| Formula | Space group | System | Functional | Remark | Result | expt. |
|---|---|---|---|---|---|---|
| SrTiO3 | Amm2 | - | r2SCAN with independent particles and HSE06's gap, at 589 nm | - | birefringence at 589 nm, if that lies below the direct gap 0.020; refractive index at 589 nm, if that lies below the direct gap 2.29 | - |
| ScBC | P63/mmc | compare: mixture | RPBE | - | volume in RPBE 9.15 Å³ per atom; formation energy in RPBE -0.532 eV per atom | - |
| LiSc3Ru2(0001) slab | P-3m1 | - | r2SCAN meta-GGA | - | work function 2.87 eV | - |
| CaGd4ON4 | I4/m | - | r2SCAN meta-GGA | - | free path beyond which half of the heat is carried at 300 K by the Boltzmann equation in r2SCAN 55.5 nm; share of the heat-carrying phonons' scattering that is by four-phonon collisions at 300 K by the Boltzmann equation in r2SCAN 9.2 % | - |
| Lu6RhBi2 | P-62m | - | r2SCAN meta-GGA | - | density 11.08 g/cm³; energy above competing phases 4 meV/atom; cohesive energy 4.67 eV/atom; states at Fermi level 0.48 per eV per atom | - |
| La3In5O12 | Ia-3d | - | r2SCAN meta-GGA | - | mean lattice thermal conductivity with one isotope of each element at 300 K by the Boltzmann equation in r2SCAN 4.58 W/(m K); share of the heat-carrying phonons' scattering that is by four-phonon collisions at 300 K by the Boltzmann equation in r2SCAN 3.7 % | - |
| CuMnO2 | C2/m | - | r2SCAN+U with independent particles and r2SCAN+U's gap, at long wavelengths | - | long-wave birefringence by independent particles 0.522; long-wave refractive index by independent particles 2.61 | - |
| smirnite (Bi2O2(TeO3)) | - | - | DD-r2SCANH with spin-orbit coupling | - | excess of the least direct gap over the band gap by DD-r2SCANH 0.00 eV | - |
| β-GaS | P63/mmc | - | r2SCAN+rVV10 | - | lattice thermal conductivity in its best direction at 300 K by the Boltzmann equation in r2SCAN 40.82 W/(m K) | - |
| CaZn2F6 | P-31m | - | HSE06 hybrid DFT | - | calculated least direct gap 7.59 eV | - |
| Pb8Ti8O23 | Pm | - | r2SCAN meta-GGA | - | density 7.61 g/cm³; energy above competing phases 68 meV/atom; cohesive energy 5.69 eV/atom | - |
| UNi2Si2(112) slab | I4/mmm | - | r2SCAN meta-GGA | - | surface energy 1.94 J/m2 | - |
| Ti2VO5 | C2/c | - | HSE06 hybrid DFT | - | volume 10.6 Å³/atom | - |
| Sc3Zn2Al(100) slab | Cmmm | - | DFT (PBEsol) | - | surface energy 1.47 J/m2 | - |
| Sc2IrGa(103) slab | P4/mmm | - | r2SCAN meta-GGA | - | surface energy 1.45 J/m2 | - |
| GaV3O9 | C2/c | - | r2SCAN meta-GGA | - | density 3.12 g/cm³; energy above competing phases 5 meV/atom; cohesive energy 5.67 eV/atom | - |
| Zr3AuS | Cmcm | - | Boltzmann equation in r2SCAN+rVV10 | without scattering by electrons; metallic, and in good metals electrons carry most of the heat; the lattice part leaves out scattering by electrons, so may be too high | ratio of the best direction's lattice thermal conductivity to the worst's at 300 K by the Boltzmann equation in r2SCAN 1.90; lattice thermal conductivity in its worst direction at 300 K by the Boltzmann equation in r2SCAN 1.99 W/(m K); mean lattice thermal conductivity in r2SCAN with dispersion forces at 300 K 2.97 W/(m K) | - |
| RaZr2O5(001) slab | C2/m | - | r2SCAN meta-GGA | - | surface energy 0.82 J/m2 | - |
| BaZrO3 | Imma | - | HSE06 hybrid DFT | - | calculated band gap 4.73 eV | BaZrO3 (cubic perovskite, Pm-3m): band gap 4.74 eV (UV-visible transmittance) |
| CaSO3 | Pnma | - | HSE06 hybrid DFT | - | calculated band gap 5.96 eV | - |
| KAgZrTe3 | P21/m | - | HSE06 hybrid DFT | - | calculated least direct gap 0.75 eV | - |
| Sc5As4S | Immm | - | r2SCAN meta-GGA | - | density 4.63 g/cm³; energy above competing phases 3 meV/atom; cohesive energy 5.18 eV/atom; states at Fermi level 0.20 per eV per atom | - |
| ZrCo3Si2 | C2/m | - | r2SCAN+rVV10 | - | calculated band gap 0.00 eV | - |
| Ti3AlC2 MAX phase | - | - | rev-vdW-DF2 | - | energy of formation -0.84 eV/atom | - |